Calculated properties

optB86b-vdW predicts that W2TiTa [No. 225] has a density of electronic states g(E) within roughly 0.4 eV on either side of the Fermi level of 1.156 states/eV per atom.
PET-OMat-S (machine-learned potential) predicts that WTi2Ge3 [Amm2] has a V/N of 15.9 A^3/atom.
rev-vdW-DF2 gives wurtzite LiCl a V/N of 20.6 A^3/atom. Measurements on LiCl (Fm-3m) find a volume of 17.00 Å³/atom (diffraction).
PBEsol gives VTiHf2O8 [No. 25] (+0.8% uniaxial strain along [010]) a magnetic moment per atom of 0.08 μB per atom.